Relaxed structures from a DFT study of interstitial Pd in CdS (P63mc)

They can include metastable forms and reference structures, such as a clean host or a free molecule. Learned potentials proposed many of the starting structures, and made any amorphous part.

A periodic cell (Cd24PdS24, charge +2), relaxed in r2SCAN+rVV10:
49
Lattice="8.2872 0 -6.7361 -4.1436 7.1769 -6.7361 4.1436 7.1769 6.7361" pbc="T T T"
Pd 4.251 7.104 -11.028
S 4.103 4.758 -7.487
S 2.044 8.38 -7.463
S 6.213 8.364 -7.526
Cd 8.244 2.363 -6.8
Cd 2.045 5.977 -6.685
Cd 6.198 5.961 -6.748
Cd 4.147 9.56 -6.725
S 8.204 2.308 -4.222
S 4.061 2.451 -4.209
S -2.052 5.941 -4.241
S 2.005 6.023 -4.168
S 6.16 5.95 -4.22
S 8.279 9.506 -4.232
S 0.076 9.615 -4.208
S 4.197 9.604 -4.198
S 6.24 13.279 -4.244
Cd 6.213 8.319 -3.361
Cd 0.057 4.691 -3.304
Cd 4.077 4.828 -3.345
Cd 8.215 4.839 -3.334
Cd 2.132 8.404 -3.346
Cd -1.906 8.523 -3.262
Cd 4.077 11.934 -3.313
Cd 5.978 1.292 -3.182
Cd 8.161 11.731 -3.208
S 10.322 8.36 -0.865
S -0.014 11.956 -0.851
S 2.051 1.194 -0.839
S -0.022 4.768 -0.803
S 4.12 4.785 -0.825
S 8.261 4.757 -0.831
S 6.2 8.35 -0.841
S 2.065 8.366 -0.829
S 4.159 11.95 -0.824
Cd 10.334 5.969 -0.087
Cd 2.065 13.148 -0.09
Cd 4.084 2.413 0.001
Cd 2.054 5.981 -0.015
Cd 6.187 5.967 -0.019
Cd 4.142 9.543 -0.016
Cd 8.26 9.514 0.006
Cd 0.012 9.573 -0.026
S 2.037 5.896 2.522
S 6.255 6.006 2.518
S 4.101 9.541 2.515
Cd 2.059 8.299 3.342
Cd 4.168 4.832 3.356
Cd 6.173 8.386 3.366

A periodic cell (Cd24PdS24, charge +4), relaxed in r2SCAN+rVV10 with forces of up to 0.12 eV/Å left:
49
Lattice="8.2872 0 -6.7361 -4.1436 7.1769 -6.7361 4.1436 7.1769 6.7361" pbc="T T T"
Pd 4.148 7.158 -12.583
S 4.305 4.631 -7.531
S 1.868 8.266 -7.545
S 6.239 8.572 -7.538
Cd 5.806 12.814 -6.856
Cd 8.209 2.89 -6.849
Cd 2.287 5.903 -6.765
Cd 6.139 6.187 -6.766
Cd 3.975 9.376 -6.77
Cd 4.219 2.253 -6.591
Cd -0.134 9.536 -6.592
Cd 8.346 9.672 -6.595
S 8.262 1.987 -4.441
S -2.373 6.182 -4.44
S 6.576 13.303 -4.445
S 6.117 5.926 -4.264
S 2.061 6.064 -4.266
S 4.228 9.496 -4.266
S 4.004 2.384 -4.085
S 8.355 9.431 -4.087
S 0.088 9.664 -4.087
Cd 0.136 4.745 -3.472
Cd 8.218 4.915 -3.463
Cd 4.026 11.815 -3.465
Cd 6.051 1.236 -3.285
Cd 4.066 4.796 -3.325
Cd 6.234 8.293 -3.32
Cd 2.137 8.396 -3.308
Cd -1.926 8.47 -3.28
Cd 8.328 11.773 -3.274
Cd 1.967 1.182 -3.217
Cd 10.412 8.254 -3.221
Cd 0.052 12.027 -3.223
S 7.981 4.551 -0.987
S -0.044 5.131 -0.994
S 4.47 11.78 -0.995
S 3.955 4.699 -0.806
S 6.359 8.222 -0.801
S 2.107 8.527 -0.792
S 1.81 1.075 -0.599
S 10.569 8.181 -0.601
S 0.037 12.213 -0.607
Cd 2.55 12.941 -0.118
Cd 6.016 5.864 0.027
Cd 2.079 6.157 0.033
Cd 4.317 9.422 0.032
S 2.094 5.893 2.571
S 6.245 6.016 2.57
S 4.081 9.556 2.572

A periodic cell (Cd24PdS24), relaxed in r2SCAN+rVV10:
49
Lattice="8.2872 0 -6.7361 -4.1436 7.1769 -6.7361 4.1436 7.1769 6.7361" pbc="T T T"
Pd 4.184 7.224 -11.349
Cd 4.16 4.748 -10.065
S 4.122 4.773 -7.552
S 2.062 8.373 -7.55
S 6.215 8.353 -7.55
Cd 6.223 5.944 -6.769
Cd 2.033 5.965 -6.769
Cd 4.144 9.58 -6.773
Cd 8.276 2.308 -6.72
Cd 6.265 13.183 -6.731
S 4.149 2.403 -4.234
S 8.291 2.507 -4.188
S -1.975 5.931 -4.201
S 2.1 5.98 -4.231
S 6.221 6.005 -4.231
S 0.017 9.577 -4.237
S 4.142 9.565 -4.234
S 8.294 9.578 -4.232
S 6.151 13.119 -4.201
Cd 0.101 4.726 -3.355
Cd 4.171 4.791 -3.4
Cd 8.314 4.909 -3.351
Cd 2.079 8.367 -3.405
Cd 6.221 8.393 -3.404
Cd 4.072 11.928 -3.362
Cd 6.178 1.231 -3.327
Cd -2.003 8.413 -3.324
S 2.073 1.192 -0.897
S 4.144 4.777 -0.866
S 2.054 8.351 -0.87
S 6.196 8.371 -0.87
S 10.333 8.373 -0.895
S -0.011 11.936 -0.897
S -0.008 4.722 -0.838
S 8.316 4.8 -0.835
S 4.092 11.971 -0.842
Cd 2.053 5.953 -0.055
Cd 6.22 5.974 -0.053
Cd 4.118 9.568 -0.057
Cd 4.116 2.389 -0.033
Cd 8.272 9.544 -0.03
Cd 0.002 9.566 -0.028
Cd 2.004 13.178 0.006
S 2.096 6.011 2.478
S 6.21 5.987 2.48
S 4.162 9.554 2.476
Cd 4.147 4.795 3.311
Cd 2.089 8.394 3.315
Cd 6.228 8.367 3.312

A periodic cell (Cd24PdS24, charge +1, atomic moments summing to 0.8 μB), relaxed in r2SCAN+rVV10 with forces of up to 0.20 eV/Å left:
49
Lattice="8.2872 0 -6.7361 -4.1436 7.1769 -6.7361 4.1436 7.1769 6.7361" pbc="T T T"
Pd 4.243 7.103 -11.043
S 4.102 4.751 -7.495
S 2.037 8.374 -7.486
S 6.213 8.366 -7.51
Cd 8.248 2.346 -6.761
Cd 2.034 5.97 -6.705
Cd 6.194 5.955 -6.75
Cd 4.134 9.563 -6.73
S 4.086 2.426 -4.196
S 8.237 2.368 -4.212
S -2.029 5.953 -4.232
S 2.033 6.009 -4.179
S 6.174 5.963 -4.215
S 8.277 9.52 -4.213
S 0.046 9.604 -4.204
S 4.172 9.59 -4.197
S 6.194 13.222 -4.242
Cd 4.101 4.812 -3.355
Cd 6.205 8.333 -3.364
Cd 2.108 8.396 -3.356
Cd 0.054 4.715 -3.315
Cd 8.242 4.831 -3.346
Cd -1.943 8.491 -3.26
Cd 4.097 11.944 -3.326
Cd 6.06 1.265 -3.232
Cd 8.193 11.784 -3.237
S 10.32 8.362 -0.858
S -0.02 11.951 -0.857
S 2.049 1.193 -0.845
S -0.026 4.754 -0.808
S 4.115 4.782 -0.828
S 8.264 4.765 -0.832
S 6.193 8.35 -0.838
S 2.057 8.363 -0.83
S 4.128 11.953 -0.822
Cd 10.343 5.974 -0.057
Cd 4.086 2.403 0
Cd 2.042 5.973 -0.013
Cd 6.189 5.962 -0.013
Cd 8.258 9.515 0.013
Cd 0.008 9.579 -0.01
Cd 4.131 9.55 -0.017
Cd 2.039 13.156 -0.045
S 2.049 5.94 2.524
S 6.235 5.997 2.523
S 4.115 9.55 2.518
Cd 4.157 4.822 3.352
Cd 2.066 8.331 3.352
Cd 6.182 8.379 3.364

A periodic cell (Cd24PdS24, charge +3, atomic moments summing to 0.8 μB), relaxed in r2SCAN+rVV10 with forces of up to 0.16 eV/Å left:
49
Lattice="8.2872 0 -6.7361 -4.1436 7.1769 -6.7361 4.1436 7.1769 6.7361" pbc="T T T"
Pd 4.245 7.224 -12.544
S 4.228 4.67 -7.522
S 1.928 8.327 -7.549
S 6.216 8.464 -7.517
Cd 4.035 9.45 -6.752
Cd 2.229 5.971 -6.747
Cd 6.144 6.084 -6.701
Cd 8.308 9.615 -6.659
Cd -0.108 9.528 -6.611
S 6.703 13.401 -4.466
S 8.313 2.216 -4.352
S -2.209 6.125 -4.344
S 6.154 5.908 -4.195
S 2.052 6 -4.242
S 4.214 9.459 -4.236
S 4.037 2.356 -4.098
S 8.318 9.496 -4.137
S 0.08 9.619 -4.107
Cd 0.002 4.81 -3.491
Cd 8.241 4.759 -3.466
Cd 3.836 11.705 -3.351
Cd 6.132 1.278 -3.299
Cd 4.071 4.766 -3.331
Cd 2.119 8.336 -3.318
Cd 6.266 8.285 -3.312
Cd 10.36 8.292 -3.285
Cd -1.957 8.463 -3.264
Cd 8.367 11.825 -3.271
Cd 1.976 1.19 -3.23
S -0.045 5.074 -0.976
S 8.097 4.624 -0.94
S 4.414 11.798 -0.934
S 4.024 4.697 -0.804
S 6.292 8.272 -0.792
S 2.085 8.453 -0.797
S 10.478 8.277 -0.698
S 0.045 12.082 -0.731
S 1.854 1.079 -0.608
Cd -0.094 2.8 -0.151
Cd 10.091 5.756 -0.143
Cd 2.419 12.914 -0.122
Cd 6.093 5.89 -0.012
Cd 2.088 6.073 0.024
Cd 4.234 9.431 0.068
Cd 8.314 9.467 0.117
S 6.222 6.021 2.547
S 2.053 5.923 2.56
S 4.084 9.569 2.601
Cd 4.148 4.831 3.423

A periodic cell (Cd24PdS24, charge +2, atomic moments summing to 1.7 μB), relaxed in r2SCAN+rVV10:
49
Lattice="8.2872 0 -6.7361 -4.1436 7.1769 -6.7361 4.1436 7.1769 6.7361" pbc="T T T"
Cd 4.198 4.858 -10.097
S 6.43 8.278 -7.711
S 4.146 4.867 -7.568
S 2.087 8.509 -7.497
Cd 4.44 9.419 -6.904
Cd 8.189 2.362 -6.738
Cd 4.153 2.487 -6.737
Cd 6.278 5.917 -6.737
Cd 2.093 6.05 -6.701
Pd 2.089 10.797 -5.842
S 0.177 9.672 -4.351
S 4.013 9.692 -4.351
S 4.149 2.354 -4.195
S 8.346 2.446 -4.195
S 2.105 5.949 -4.175
S -2.004 5.999 -4.231
S 6.17 6.03 -4.195
S 8.27 9.655 -4.226
S 6.259 13.232 -4.165
Cd -1.987 8.402 -3.512
Cd 6.195 8.453 -3.504
Cd 0.028 4.755 -3.368
Cd 10.305 8.412 -3.362
Cd 6.274 1.264 -3.348
Cd 4.161 4.741 -3.345
Cd 8.219 4.822 -3.32
Cd 2.101 8.298 -3.32
Cd 4.227 12.048 -3.325
S 1.877 1.064 -0.966
S 6.176 8.627 -0.97
S 0.051 4.735 -0.837
S 4.221 4.712 -0.755
S 2.124 8.316 -0.82
S 10.273 8.345 -0.832
S -0.109 11.944 -0.823
S 4.15 12.063 -0.826
S 8.13 4.737 -0.728
Cd 3.875 2.204 -0.161
Cd 6.137 6.332 -0.167
Cd 10.265 5.978 0.05
Cd 0.095 9.568 -0.003
Cd 4.08 9.681 -0.004
Cd 1.992 13.072 -0.006
Cd 2.087 5.928 0.053
S 6.201 5.83 2.389
S 4.11 9.546 2.51
S 1.999 6.007 2.578
Cd 6.185 8.341 3.237
Cd 4.049 4.846 3.415

A periodic cell (Cd24PdS24, charge +2, atomic moments summing to 1.6 μB), relaxed in r2SCAN+rVV10 with forces of up to 0.16 eV/Å left:
49
Lattice="8.2872 0 -6.7361 -4.1436 7.1769 -6.7361 4.1436 7.1769 6.7361" pbc="T T T"
Cd 5.963 8.486 -9.771
S 4.126 4.755 -7.583
S 2.131 8.301 -7.637
S 6.207 8.316 -7.378
Cd 8.244 2.37 -6.765
Cd 2.059 5.944 -6.734
Cd 6.196 5.868 -6.707
Cd 8.316 9.515 -6.673
Cd 4.104 9.554 -6.673
Pd -1.285 7.849 -5.465
S -0.03 9.452 -4.27
S 4.112 2.375 -4.206
S 8.234 2.423 -4.228
S 2.061 5.942 -4.219
S -2.057 5.994 -4.245
S 6.192 5.99 -4.196
S 4.131 9.525 -4.168
S 8.312 9.591 -4.168
S 6.208 13.145 -4.237
Cd 6.187 1.175 -3.437
Cd 0.032 4.716 -3.41
Cd 4.143 4.775 -3.404
Cd 8.229 4.804 -3.351
Cd 2.1 8.301 -3.366
Cd 10.347 8.334 -3.351
Cd 6.235 8.372 -3.367
Cd 4.18 11.91 -3.393
Cd 8.226 11.965 -3.356
S 2.056 1.139 -0.875
S -0.036 4.737 -0.887
S 4.104 4.85 -0.86
S 2.047 8.345 -0.852
S -0.121 11.849 -0.92
S 4.193 11.857 -0.856
S 8.265 4.724 -0.832
S 6.228 8.323 -0.834
S 10.343 8.332 -0.829
Cd 2.015 12.842 -0.258
Cd 4.329 2.496 -0.247
Cd 1.983 5.963 -0.016
Cd 6.23 5.951 -0.009
Cd 10.304 5.954 -0.021
Cd 4.15 9.465 -0.009
Cd 8.276 9.543 -0.021
S 6.194 5.853 2.539
S 2.007 5.962 2.505
S 4.131 9.506 2.535
Cd 6.215 8.273 3.193
Cd 4.046 4.762 3.281

A periodic cell (Cd24PdS24, charge +2), relaxed in r2SCAN+rVV10 with forces of up to 0.15 eV/Å left:
49
Lattice="8.2872 0 -6.7361 -4.1436 7.1769 -6.7361 4.1436 7.1769 6.7361" pbc="T T T"
Cd 4.197 4.858 -10.097
S 6.422 8.283 -7.711
S 4.15 4.864 -7.568
S 2.087 8.489 -7.511
Cd 4.424 9.414 -6.899
Cd 8.19 2.36 -6.738
Cd 4.151 2.484 -6.737
Cd 6.279 5.92 -6.736
Cd 2.093 6.043 -6.705
Pd 2.091 10.799 -5.841
S 0.191 9.682 -4.359
S 4.019 9.695 -4.348
S 4.15 2.356 -4.197
S 8.349 2.445 -4.196
S -2.004 6.002 -4.231
S 2.104 5.95 -4.177
S 6.172 6.029 -4.193
S 8.268 9.654 -4.225
S 6.259 13.228 -4.169
Cd -1.981 8.406 -3.514
Cd 6.19 8.453 -3.501
Cd 6.273 1.26 -3.353
Cd 0.027 4.756 -3.369
Cd 10.305 8.412 -3.363
Cd 4.159 4.742 -3.346
Cd 8.218 4.819 -3.315
Cd 2.109 8.3 -3.324
Cd 4.224 12.05 -3.327
S 1.886 1.072 -0.958
S 6.176 8.616 -0.966
S 0.05 4.734 -0.837
S 4.212 4.717 -0.762
S 2.124 8.318 -0.822
S 10.272 8.343 -0.833
S -0.11 11.944 -0.824
S 4.147 12.059 -0.827
S 8.119 4.732 -0.72
Cd 3.893 2.211 -0.168
Cd 6.127 6.324 -0.153
Cd 10.261 5.974 0.049
Cd 0.093 9.568 -0.002
Cd 4.082 9.679 -0.004
Cd 1.991 13.076 -0.008
Cd 2.086 5.929 0.052
S 6.204 5.845 2.399
S 4.109 9.548 2.51
S 1.996 6.006 2.58
Cd 6.186 8.342 3.243
Cd 4.056 4.855 3.412

A periodic cell (Cd24PdS24, charge +1, atomic moments summing to 0.8 μB), relaxed in r2SCAN+rVV10 with forces of up to 0.11 eV/Å left:
49
Lattice="8.2872 0 -6.7361 -4.1436 7.1769 -6.7361 4.1436 7.1769 6.7361" pbc="T T T"
Cd 4.178 4.785 -10.108
Cd 2.021 8.334 -10.079
S 4.111 4.771 -7.589
S 2.096 8.357 -7.558
S 6.201 8.326 -7.53
Cd 2.053 5.963 -6.763
Cd 4.155 9.587 -6.755
Cd 8.257 9.559 -6.777
Cd 6.154 5.939 -6.712
Cd 0.042 9.523 -6.718
S -2.106 6.038 -4.25
S 4.136 2.376 -4.209
S 2.147 6.004 -4.225
S 6.207 5.986 -4.191
S -0.003 9.568 -4.193
S 4.129 9.6 -4.217
S 8.217 9.594 -4.249
S 6.251 13.165 -4.236
S 8.278 2.394 -4.012
Cd 0.028 4.997 -3.498
Cd 10.16 8.229 -3.534
Cd 4.182 4.741 -3.354
Cd 2.08 8.398 -3.393
Cd 6.171 8.381 -3.396
Cd 0.044 11.956 -3.387
Cd 4.17 11.995 -3.414
Cd 8.261 4.83 -3.33
Cd -2.033 8.377 -3.303
Pd -0.652 2.73 -2.198
S 2.007 8.282 -0.855
S 6.228 8.332 -0.863
S 0.006 11.945 -0.862
S 4.158 11.916 -0.872
S 2.138 1.136 -0.826
S -0.105 4.676 -0.837
S 4.147 4.73 -0.832
S 8.309 4.822 -0.81
S 10.373 8.464 -0.843
Cd 4.108 9.489 -0.191
Cd 2.048 5.873 -0.074
Cd 6.199 5.956 0
Cd 10.409 6.004 -0.031
Cd 8.245 9.586 0.002
Cd 2.096 13.091 -0.044
Cd 0.2 2.225 0.314
S 4.181 9.56 2.374
S 2.07 5.889 2.471
S 6.225 5.997 2.528
Cd 6.206 8.379 3.362

A periodic cell (Cd24PdS24), relaxed in r2SCAN+rVV10 with forces of up to 0.18 eV/Å left:
49
Lattice="8.2872 0 -6.7361 -4.1436 7.1769 -6.7361 4.1436 7.1769 6.7361" pbc="T T T"
Cd 4.184 4.879 -10.105
S 4.163 4.824 -7.577
S 2.104 8.402 -7.567
S 6.244 8.416 -7.606
Cd -2.062 6.012 -6.754
Cd 4.213 2.469 -6.663
Cd 2.105 6.017 -6.708
Cd 6.216 6.047 -6.702
Cd 4.18 9.564 -6.68
Pd 4.502 7.414 -4.504
S 8.338 2.42 -4.215
S 6.345 5.899 -4.18
S -2.043 6.038 -4.224
S 2 5.962 -4.186
S 0.045 9.61 -4.211
S 8.426 9.673 -4.235
S 6.258 13.229 -4.209
S 4.179 2.448 -4.144
S 4.146 9.748 -4.146
Cd 2.093 1.252 -3.36
Cd 6.268 1.261 -3.361
Cd -2.022 8.417 -3.398
Cd -0.053 4.772 -3.343
Cd 4.151 4.838 -3.309
Cd 8.434 4.76 -3.294
Cd 2.084 8.394 -3.339
Cd 4.176 12.137 -3.315
Cd 6.476 8.522 -3.24
S 2.089 1.233 -0.827
S -0.01 4.824 -0.825
S 4.154 4.823 -0.786
S 8.314 4.788 -0.789
S 2.084 8.39 -0.813
S 6.29 8.421 -0.756
S 10.373 8.403 -0.821
S 0.015 11.995 -0.847
S 4.168 11.993 -0.801
Cd 0.017 2.435 -0.01
Cd 4.178 2.413 -0.005
Cd 2.062 5.996 0.012
Cd 6.242 6.007 -0.017
Cd 10.379 6.007 -0.007
Cd 0.005 9.599 -0.029
Cd 4.161 9.581 -0.027
S 2.128 6.015 2.546
S 6.239 6.057 2.524
S 4.171 9.591 2.515
Cd 4.208 4.815 3.354
Cd 2.139 8.391 3.386

A periodic cell (Cd24PdS24), relaxed in r2SCAN+rVV10 with forces of up to 0.23 eV/Å left:
49
Lattice="8.2872 0 -6.7361 -4.1436 7.1769 -6.7361 4.1436 7.1769 6.7361" pbc="T T T"
Cd 4.129 4.834 -10.115
Cd 2.139 8.439 -10.011
Pd 4.316 10.197 -9.11
S 4.106 4.731 -7.58
S 6.164 8.376 -7.553
S 2.022 8.295 -7.479
Cd 6.155 5.976 -6.83
Cd 2.042 5.901 -6.71
Cd -0.05 9.521 -6.731
Cd 8.23 9.553 -6.737
Cd 6.222 13.143 -6.701
Cd 4.054 9.493 -6.518
S 8.339 2.115 -4.469
S 6.096 6.118 -4.293
S 4.198 2.369 -4.212
S -2.042 5.959 -4.181
S 2.114 5.978 -4.18
S 0.036 9.575 -4.203
S 8.291 9.614 -4.206
S 6.205 13.208 -4.17
S 4.137 9.614 -4.063
Cd 8.273 5.188 -3.682
Cd 4.173 4.739 -3.381
Cd 0.039 4.789 -3.396
Cd -2.007 8.362 -3.378
Cd 2.066 8.357 -3.347
Cd 6.246 8.45 -3.322
Cd -0.013 11.947 -3.333
Cd 4.145 12.042 -3.347
S 2.071 1.148 -0.898
S 4.142 4.725 -0.859
S -0.018 4.811 -0.855
S 10.323 8.326 -0.905
S 8.316 4.762 -0.819
S 6.212 8.321 -0.803
S 2.033 8.382 -0.825
S -0.01 11.949 -0.815
S 4.107 11.935 -0.814
Cd -0.024 2.382 -0.241
Cd 2.095 5.973 -0.1
Cd 6.208 5.9 -0.024
Cd 4.13 9.537 -0.029
Cd 8.295 9.521 -0.004
Cd 2.05 13.146 0.028
S 2.194 6.089 2.43
S 6.197 5.958 2.513
S 4.207 9.589 2.512
Cd 6.265 8.347 3.302
Cd 2.105 8.455 3.305

A periodic cell (Cd24PdS24, charge +3, atomic moments summing to 0.8 μB), relaxed in r2SCAN+rVV10 with forces of up to 0.17 eV/Å left:
49
Lattice="8.2872 0 -6.7361 -4.1436 7.1769 -6.7361 4.1436 7.1769 6.7361" pbc="T T T"
Pd 4.138 7.203 -12.545
S 1.932 8.284 -7.558
S 4.256 4.598 -7.524
S 6.199 8.481 -7.538
Cd 5.975 12.801 -6.897
Cd 8.237 2.873 -6.812
Cd 2.253 5.916 -6.769
Cd 4.005 9.455 -6.753
Cd 6.098 6.112 -6.718
Cd -0.134 9.463 -6.66
Cd 8.334 9.537 -6.646
S -2.381 6.19 -4.429
S 6.557 13.319 -4.414
S 8.272 2.308 -4.295
S 2.074 6.05 -4.26
S 6.148 5.947 -4.209
S 4.242 9.538 -4.242
S 0.075 9.578 -4.154
S 4.015 2.378 -4.055
S 8.372 9.455 -4.115
Cd 0.087 4.802 -3.467
Cd 8.233 4.795 -3.454
Cd 4.089 11.887 -3.479
Cd 6.124 1.277 -3.309
Cd 4.088 4.802 -3.314
Cd 6.264 8.321 -3.319
Cd 2.152 8.397 -3.327
Cd -1.984 8.487 -3.288
Cd 8.324 11.799 -3.281
Cd 0.035 11.953 -3.348
Cd 1.945 1.187 -3.226
Cd 10.413 8.281 -3.189
S -0.056 5.121 -0.973
S 4.401 11.834 -0.975
S 8.047 4.638 -0.929
S 3.993 4.672 -0.788
S 6.324 8.265 -0.793
S 2.133 8.449 -0.809
S 0.033 11.971 -0.772
S 1.791 1.073 -0.617
S 10.573 8.216 -0.576
Cd 2.366 12.878 -0.162
Cd 6.041 5.895 0.019
Cd 4.279 9.47 0.029
Cd 2.094 6.095 0.059
Cd 8.356 9.402 0.174
S 2.079 5.933 2.596
S 6.238 6.023 2.564
S 4.069 9.595 2.574

A periodic cell (Cd24PdS24, charge +3, atomic moments summing to 0.8 μB), relaxed in r2SCAN+rVV10 with forces of up to 0.24 eV/Å left:
49
Lattice="8.2872 0 -6.7361 -4.1436 7.1769 -6.7361 4.1436 7.1769 6.7361" pbc="T T T"
Cd 4.568 4.977 -10.289
Cd 2.084 8.237 -10.107
S 3.994 4.618 -7.766
S 2.069 8.404 -7.581
S 6.134 8.312 -7.537
Cd 6.218 5.878 -6.927
Cd 2.138 6.088 -6.681
Cd 4.098 9.59 -6.701
Cd 6.261 13.024 -6.676
Cd 8.16 9.524 -6.634
S 6.218 5.629 -4.4
S -1.721 6.08 -4.372
S 8.312 2.218 -4.205
S 4.147 2.251 -4.207
S 2.209 6.043 -4.197
S 0.07 9.638 -4.211
S 4.219 9.605 -4.113
S 6.278 12.906 -4.067
S 8.04 9.652 -3.987
Cd 6.073 7.909 -3.616
Cd 3.83 12.115 -3.54
Cd 4.127 4.624 -3.372
Cd 8.334 4.601 -3.389
Cd 0.22 4.717 -3.435
Cd -1.953 8.434 -3.339
Cd 2.068 8.419 -3.284
Cd 10.208 8.358 -3.253
Pd 6.252 10.727 -2.474
S 6.209 8.572 -1.065
S 4.512 11.729 -1.08
S 2.151 1.226 -0.905
S -0.003 4.689 -0.921
S 4.109 4.842 -0.871
S 8.297 4.792 -0.845
S 1.928 8.345 -0.762
S 0.07 11.872 -0.835
S 10.428 8.243 -0.745
Cd 6.207 5.99 -0.159
Cd 2.02 13.243 -0.117
Cd 0.048 2.35 0.013
Cd 4.177 2.452 0.004
Cd 2.001 5.935 0.006
Cd 4.031 9.415 0.033
Cd 8.404 9.465 0.046
S 6.022 6.109 2.369
S 1.964 6.016 2.538
S 3.974 9.542 2.527
Cd 4.031 4.833 3.348
Cd 6.105 8.455 3.325

A periodic cell (Cd24PdS24, charge +2, atomic moments summing to 1.6 μB), relaxed in r2SCAN+rVV10 with forces of up to 0.17 eV/Å left:
49
Lattice="8.2872 0 -6.7361 -4.1436 7.1769 -6.7361 4.1436 7.1769 6.7361" pbc="T T T"
Cd 4.186 4.76 -10.102
Cd 2.005 8.329 -10.03
Cd 6.253 8.181 -9.946
S 4.169 4.777 -7.583
S 2.111 8.371 -7.539
S 6.236 8.362 -7.49
Cd 2.105 5.957 -6.758
Cd 6.236 5.934 -6.749
Cd -2.003 6.007 -6.744
Cd 4.164 9.57 -6.72
Cd 6.226 13.166 -6.703
S 4.225 2.426 -4.244
S 8.333 2.401 -4.246
S -2.024 5.937 -4.218
S 2.077 5.983 -4.222
S 6.213 6.024 -4.224
S 0.03 9.643 -4.187
S 4.162 9.617 -4.199
S 8.314 9.551 -4.221
S 6.284 13.178 -4.184
Cd 2.166 1.242 -3.378
Cd 0.044 4.731 -3.39
Cd 4.162 4.801 -3.393
Cd 6.23 8.41 -3.366
Cd 2.23 8.304 -3.327
Cd 4.209 11.991 -3.349
Cd 8.153 4.87 -3.23
Cd 0.191 12.126 -3.206
S 0.016 4.77 -0.859
S 4.181 4.795 -0.863
S 10.373 8.344 -0.856
S 2.131 1.206 -0.844
S 8.303 4.79 -0.768
S 2.09 8.391 -0.831
S 6.239 8.379 -0.848
S 4.172 11.961 -0.832
S 0.031 11.991 -0.748
Cd 0.019 2.363 -0.113
Cd 2.091 5.982 -0.119
Cd 4.193 2.417 -0.04
Cd 6.213 6.01 -0.01
Cd 0.03 9.578 -0.011
Cd 4.184 9.576 -0.023
Cd 8.307 9.565 -0.045
Pd 2.096 3.536 2.229
S 2.111 5.917 2.483
S 6.308 6.031 2.519
S 4.198 9.517 2.512
Cd 2.1 8.467 3.382

A periodic cell (Cd24PdS24, charge +2, atomic moments summing to 1.6 μB), relaxed in r2SCAN+rVV10:
49
Lattice="8.2872 0 -6.7361 -4.1436 7.1769 -6.7361 4.1436 7.1769 6.7361" pbc="T T T"
Cd 2.059 8.351 -10.093
S 4.168 4.729 -7.582
S 2.022 8.299 -7.572
S 6.182 8.378 -7.584
Cd 2.101 5.917 -6.732
Cd 6.188 5.99 -6.744
Cd 8.277 9.413 -6.705
Cd 4.088 9.501 -6.74
Cd 0.074 9.585 -6.683
Cd 8.271 2.578 -6.597
Cd -1.903 5.81 -6.591
Cd 6.005 13.001 -6.593
S 4.157 2.364 -4.209
S 2.085 5.952 -4.215
S 6.215 5.963 -4.226
S -0.008 9.529 -4.19
S 4.141 9.538 -4.221
S 8.278 9.567 -4.211
S 8.274 2.381 -4.139
S -2.056 5.955 -4.135
S 6.203 13.13 -4.136
Cd 0.045 4.742 -3.395
Cd 4.158 4.767 -3.408
Cd 8.283 4.806 -3.393
Cd 2.085 8.334 -3.404
Cd 6.206 8.347 -3.41
Cd -2.075 8.357 -3.371
Cd 4.113 11.907 -3.389
Cd 8.29 11.938 -3.368
S 2.037 1.142 -0.875
S 4.091 4.725 -0.873
S 8.206 4.708 -0.867
S -0.021 4.816 -0.868
S 6.246 8.297 -0.874
S 10.379 8.297 -0.899
S 2.075 8.376 -0.869
S 4.189 11.886 -0.863
S -0.035 11.967 -0.87
Cd 6.15 5.924 -0.023
Cd 2.067 5.983 -0.04
Cd 4.184 9.492 -0.033
Cd 8.204 9.567 0.032
S 6.213 5.944 2.508
S 2.063 5.956 2.492
S 4.157 9.547 2.498
Cd 2.075 8.356 3.242
Cd 4.132 4.759 3.276
Cd 6.224 8.339 3.271
Pd 4.149 7.15 5.76

A periodic cell (Cd24PdS24, charge +1, atomic moments summing to 0.8 μB), relaxed in r2SCAN+rVV10 with forces of up to 0.20 eV/Å left:
49
Lattice="8.2872 0 -6.7361 -4.1436 7.1769 -6.7361 4.1436 7.1769 6.7361" pbc="T T T"
Cd 4.196 4.798 -10.069
Cd 6.207 8.373 -10.114
S 6.142 8.31 -7.575
S 2.043 8.392 -7.56
S 4.141 4.775 -7.546
Cd 8.096 9.632 -6.901
Cd 2.085 6.001 -6.763
Cd 4.118 2.42 -6.67
Cd 6.225 5.919 -6.71
Cd 4.108 9.579 -6.747
Cd 6.193 13.123 -6.644
S 4.079 2.395 -4.151
S 8.263 2.374 -4.158
S 2.072 5.946 -4.226
S 6.231 5.948 -4.185
S -2.059 5.998 -4.197
S -0.002 9.545 -4.217
S 4.236 9.579 -4.21
S 8.443 9.589 -4.189
S 6.248 13.141 -4.136
Cd 2.124 8.369 -3.59
Cd 6.171 1.192 -3.362
Cd 6.312 8.342 -3.443
Cd 0.026 11.922 -3.388
Cd 4.143 11.98 -3.401
Cd 8.277 4.739 -3.319
Cd -0.012 4.813 -3.347
Cd 4.138 4.796 -3.343
Cd 10.387 8.146 -3.028
S 2.093 8.302 -1
S 6.296 8.329 -0.894
S -0.036 12.011 -0.856
S 4.145 12.025 -0.871
S 2.034 1.165 -0.845
S 0.014 4.781 -0.819
S 4.114 4.778 -0.816
S 8.282 4.792 -0.797
S 10.366 8.375 -0.614
Cd 4.354 9.653 -0.17
Cd 4.092 2.379 -0.029
Cd 6.185 5.947 -0.008
Cd 2.066 5.985 0.042
Cd 2.054 13.126 0.022
Cd 0.056 2.423 0.06
Pd 2.08 9.08 1.15
S 6.204 5.973 2.52
S 4.031 9.595 2.532
S 2.067 5.904 2.582
Cd 6.15 8.344 3.36
